Q: What does DFT-r2SCAN give for Sn2OF2 (P42/nmc)?
A: The V/N is 17 Å³/atom.
In the lab, Sn2OF2 (C2/m) shows a volume of 18.87 Å³/atom (diffraction).

Q: What does r2SCAN+rVV10 give for Tl2GeCl2F4 (C2/m)?
A: The V/N is 19 Å³/atom.

Task: estimate the DFT-r2SCAN result for AgC₂K₂O₆ (C2/m).
Answer: V/N 14 Å³/atom

Q: What does r2SCAN+rVV10 give for BiLa₃Te₆ (Cmc2₁)?
A: The V/N is 37 Å³/atom.

Task: estimate the r2SCAN+U result for Mn6OF11 (Cm).
Answer: V/N 13 Å³/atom

Task: estimate the r2SCAN+rVV10 result for Br₈NaRbTl₂ (I4̄).
Answer: V/N 34 Å³/atom

Task: estimate the r2SCAN+rVV10 result for Bi₂Te₃ (bismuth(III) telluride) (Pnma).
Answer: V/N 35 Å³/atom
Experiment gives Bi2Te3 (R-3m) a volume of 33.87 Å³/atom (diffraction).

Q: What does DFT-r2SCAN give for YScAu4 (P4/mmm)?
A: The V/N is 20 Å³/atom.

Task: estimate the DFT-r2SCAN result for InTaZr₂ (P4/mmm).
Answer: V/N 21 Å³/atom

Task: estimate the r2SCAN+rVV10 result for CsGdS₃Zn (Cmcm).
Answer: V/N 27 Å³/atom

Task: estimate the DFT-r2SCAN result for Ca2Pt4Zn3In (P-4m2).
Answer: V/N 19 Å³/atom

Q: What does r2SCAN+rVV10 give for Br₆Li₂Np (P3̄1c)?
A: The V/N is 28 Å³/atom.